According to LDA, Sc5AlN6 [C2/m] (remark: doubtful: the gap is so narrow that the bands may be crossed or inverted) has a calculated Eg (direct) of 0.600 eV. At the PBE level, hexagonal cadmium telluride [P63mc, no. 186] shows a calculated Eg (direct) of 0.821 eV. In the lab, CdTe (P63mc) shows a band gap of 1.47 eV (film, UV-Vis absorption). According to PBE+D3(BJ), copper iodide (CuI) [P4/nmm, no. 129] has a calculated Eg (direct) of 1.539 eV. When CuI (zincblende, F-43m) is measured, the band gap is 3.1 eV. According to PBE, W2SSe3 [P3m1, no. 156] has a calculated Eg (direct) of 1.308 eV. At the HSE06@PBE level, t-zirconium dioxide (+2% uniaxial deformation along [100], cell otherwise fixed) shows a calculated Eg (direct) of 6.039 eV. Experimentally, ZrO2 (tetragonal, P42/nmc) has a smallest direct gap of 5.87 eV (film, nanostructure, 5 nm layers in Al2O3 nanolaminate, Al2O3 absorption subtracted, optical transmission and reflection). According to LDA, hexagonal lithium iodide has a calculated Eg (direct) of 4.063 eV. In experiments on LiI (P63mc), the optical gap is 6.12 eV (film, exciton spectrum). At the PBEsol level, titania-B (+0.75% uniaxial deformation along [010]) shows a calculated Eg (direct) of 2.938 eV. As measured, unstrained TiO2 (anatase, I41/amd) has a smallest direct gap of 3.98 eV (experiment quoted from earlier work). At the GW (G0W0 from PBE) level, chromium diselenide (CrSe2) [P63/mmc, no. 194] shows a calculated Eg (direct) of 0.987 eV. Experimentally, CrSe2 (1H (trigonal prismatic) monolayer, P63/mmc) has a band gap of 0.75 eV (monolayer, film, nanostructure, scanning tunneling spectroscopy). According to PBE+D3(BJ), AsPS3 [C2/m, no. 12] has a calculated Eg (direct) of 0.756 eV. At the HSE06@PBE level, Ba3GeO5 [I4/mcm, no. 140] (+1.5% biaxial strain parallel to (001)) shows a calculated Eg (direct) of 4.371 eV. At the revTPSS level, a sheet of InBiSTe2 shows a calculated Eg (direct) of 1.067 eV. According to HSE06@PBE, WMoSeTe3 [P3m1] (-0.5% biaxial strain in the (0001) plane) (remark: doubtful: the step to a band edge, which was taken from another method's bands, may not hold here) has a calculated Eg (direct) of 1.325 eV. According to LDA (VWN), MoWSe2S2 [P3m1, no. 156] has a calculated Eg (direct) of 1.460 eV. Experimentally, MoWSe2S2 (alloy, P63/mmc) has an optical gap of 1.74 eV (nanostructure, UV-Vis absorbance). According to PBE, a sheet of Ga4SSe2Te3 has a calculated Eg (direct) of 0.178 eV. According to HSE06, InSc3N4 [Pm-3m, no. 221] (under an applied pressure of 5 GPa) has a calculated Eg (direct) of 1.731 eV. At the HSE06 level, Ti2PbBa3O9 [P4mm, no. 99] (under an applied pressure of 15 GPa) shows a calculated Eg (direct) of 2.785 eV. At the PBEsol level, defect chalcopyrite cadmium gallium telluride (+1.5% uniaxial deformation along [001], cell otherwise fixed) shows a calculated Eg (direct) of 1.079 eV. According to HSE06@PBE, Nb4LiNa3O12 [C2, no. 5] (-1.5% biaxial strain parallel to (001)) has a calculated Eg (direct) of 5.904 eV. At the optB88-vdW level, PbSiC2 [P-4m2, no. 115] shows a calculated Eg (direct) of 0.896 eV. At the HSE06@PBE level, SnGeSi14 [P-42m, no. 111] shows a calculated Eg (direct) of 0.873 eV. At the HSE06@PBE level, InYN2 [P4/nmm, no. 129] (+1.5% biaxial strain parallel to (001)) shows a calculated Eg (direct) of 1.968 eV. At the r2SCAN+rVV10 level, SnCe2O6 [P-3m1, no. 164] shows a calculated Eg (direct) of 1.885 eV. At the HSE06@PBE level, C3Si [P3m1] (+3.6% shear strain between [0001] and [1-100]) shows a calculated Eg (direct) of 4.619 eV. According to GW (G0W0 from PBE), Zn2CdMgO4 [Amm2, no. 38] has a calculated Eg (direct) of 1.672 eV. According to HSE06@PBE, Mo3WS6Se2 [Cm, no. 8] (under an applied pressure of 1.5 GPa) has a calculated Eg (direct) of 1.938 eV. According to HSE06, B1 indium(III) nitride has a calculated Eg (direct) of 1.790 eV. In experiments on InN (P63mc), the band gap is 0.7 eV (approximate). At the LDA level, Pb4As2S5Te2 [R-3m, no. 166] (cell parameters taken from Pb4Sb2S5Te2) (remark: doubtful: the gap is so narrow that the bands may be crossed or inverted) shows a calculated Eg (direct) of 0.113 eV. According to HSE06@PBE, AlGa3P4 [P3m1, no. 156] (-2% uniaxial deformation along [0001]) has a calculated Eg (direct) of 2.140 eV. According to GW (G0W0 from PBE), aluminium tantalate (AlTaO4) [P-4m2, no. 115] has a calculated Eg (direct) of 4.710 eV. At the PBE0@PBE level, Au2CdSiS4 [I-42m] (at 4 GPa) shows a calculated Eg (direct) of 1.815 eV. At the PBE level, SnHfS4 [P3m1, no. 156] shows a calculated Eg (direct) of 1.712 eV. According to r2SCAN, SrBa2SO6 [Fm-3m, no. 225] has a calculated Eg (direct) of 4.204 eV.